Within RPBE, the orthorhombic SrCu4Si2 (010) surface (Cmmm) is found to have an E_ads(C) from RPBE of 3.55 eV.
CsSbTeO6 (P312) was studied in HSE06 hybrid DFT, where its calculated smallest direct gap equals 4.80 eV, its calculated E_gap with SO coupling equals 4.58 eV, its crystal density equals 4.85 g/cm^3 and its E_compound − E_competing phases equals 7 meV per atom.
Within r2SCAN+U, K2V3O8 (P-1) is found to have a calculated electronic band gap of 1.05 eV. Experimentally, K2V3O8 (P4bm) has an optical gap of 0.5 eV (in the basal plane, ab-plane reflectance with Kramers-Kronig analysis).
tetragonal BaAg2F4 (I41/a) was studied in HSE06 hybrid DFT, where its calculated smallest direct gap equals 3.40 eV and its calculated E_gap with SO coupling equals 3.36 eV.
Cu2Ga2Te3Se (C2) was studied in r2SCAN+rVV10, where its formation enthalpy equals -0.37 eV atom⁻¹.
Within r2SCAN meta-GGA, MgZr(BO3)2 (R-3) is found to have a magnetic moment per atom of 0.00 Bohr magnetons per atom.
orthorhombic dicobalt germanide (Pnma) was studied in r2SCAN meta-GGA, where its elongation of the equilibrium morphology equals 1.03, its Wulff shape flatness equals 1.01, its fraction of the Wulff shape covered by the predominant {hkl} family equals 33 %, its mean surface energy of the equilibrium morphology equals 1.467 J/m², its formation energy of a 5 nm nanoparticle equals 0.146 eV atom⁻¹ and its equilibrium morphology sphericity equals 0.93.
Within r2SCAN meta-GGA, cubic titanium (Im-3m) (no spin) is found to have a formation enthalpy of 0.15 eV atom⁻¹.
Within r2SCAN meta-GGA, monoclinic Mo2SbS2 (C2/m) is found to have a magnetic moment per atom of 0.00 Bohr magnetons per atom.
Within r2SCAN meta-GGA, spinel ZnV2O4 is found to have a shear modulus of 71 GPa and an elastic modulus of 191 GPa.
orthorhombic HoTlIn (Cmmm) was studied in r2SCAN meta-GGA, where its crystal density equals 10.44 g/cm^3, its E_compound − E_competing phases equals -2 meV per atom and its total density of states (TDOS) at E_F equals 0.44 per eV per atom.
Within r2SCAN meta-GGA, hexagonal HeSr6Pt21Ga36 (P-6) (no spin) is found to have a crystal density of 10.51 g/cm^3, a cohesive energy of 4.34 eV atom⁻¹ and a total density of states (TDOS) at E_F of 0.286 per eV per atom.